DFT results

Formula & Space group & System & Theory & Remark & Electron work function [eV] & experiment \\
\hline
Cu3O2F2 & P21/c & (010) surface, 9.0 Å film & DFT-PBEsol & doubtful: the cell isn't fully relaxed & 5.7 & - \\
MgZr3Pt2PdIn2 & Amm2 & (010) surface, 13.1 Å film & DFT-HSE06 & - & 4.1 & - \\
In2 Pd1 & I4/mcm, #140 & (100) face, 9.8 Å thick film & r²SCAN+D3(BJ) & - & 4.0 & - \\
delafossite PdCoO$_2$ & - & (11-20) face, 7.0 Å thick film & DFT-PBEsol & - & 4.6 & PdCoO2 (R-3m): work function = 7.8 eV (single crystal, (0001) face, scanning tunnelling microscopy) \\
Li8 Pb3 & C2/m, #12 & (110) face, 12.1 Å thick film & r²SCAN+rVV10+SOC & - & 3.4 & - \\
Co1 P1 Ta4 & P4/mcc, #124 & (101) face, 5.7 Å thick film & DFT-HSE06 & - & 4.2 & - \\
Te5 V1 & - & P-for-Te substitution (6-fold site) in a sheet, sublattice concentration 1/30 & DFT-HSE06 & doubtful & 4.5 & - \\
La3Rh2AgIn3 & P-62m & (10-10) surface, 6.5 Å film & DFT-PBEsol & - & 2.8 & - \\
Mo2 Zn1 & - & (10-10) film, t$_{film}$ ≈ 12 Å, surface ∥ parent {211}_cubic, outermost Mo → Nb & DFT-HSE06 & - & 3.5 & - \\
Ru1 Ta1 & Cmmm, #65 & (010) face, 10.1 Å thick film & DFT-HSE06 & - & 3.8 & - \\
WMoIrAg & - & (001) film, about 10 Å thick (on the ordered crystal's own axes), with Ru for the outermost Mo & HISS+SOC & - & 4.3 & - \\
Ba5CaMg4 & P4/mmm & (101) surface, 16.7 Å film & BEEF-vdW & - & 2.8 & - \\
La1 Pt2 Zn2 & I4/mmm, #139 & (100) face, 4.0 Å thick film & DFT-HSE06 & - & 3.7 & - \\
Al4 Co5 Ta1 & P4/mmm, #123 & (110) face, 7.9 Å thick film & DFT-r2SCAN & - & 4.7 & - \\
SrMg2Ir2 & - & (100) film, about 11 Å thick (on the ordered crystal's own axes), with Co for the outermost Ir & DFT-r2SCAN & - & 3.4 & - \\
Ge1 Ni3 Se4 & I-42m, #121 & (100) face, 10.7 Å thick film & DFT-HSE06 & - & 5.0 & - \\
B19 NbPt & - & (100) face, 6.9 Å thick film & GAM & - & 4.6 & - \\
Ag5 Au6 Cu1 & Immm, #71 & (001) face, 6.1 Å thick film & DFT (LDA) & - & 5.0 & - \\
Au1 La2 Rh2 & Cmmm, #65 & (110) face, 3.8 Å thick film & DFT-r2SCAN & doubtful & 2.7 & - \\
YPd2Ga & Pnma & (110) surface, 7.6 Å film & optPBE-vdW & - & 4.1 & - \\
Ag2 Ba1 Ge2 & I4/mmm, #139 & (100) face, 4.6 Å thick film & DFT-PBEsol & - & 3.5 & - \\
Au1 Ca1 Ga1 & - & (100) film, thickness ≈ 8 Å, indices referred to the ordered cell, Ba substituted for the outermost Ca & DFT-PBEsol & - & 2.2 & - \\
Mg2 Ru2 Sn1 & P4/mbm, #127 & (100) face, 13.2 Å thick film & r²SCAN+SOC & - & 3.9 & - \\
Rh2O3 & Pbcn & (010) surface, 10.3 Å film & vdW-DF2 & - & 5.7 & - \\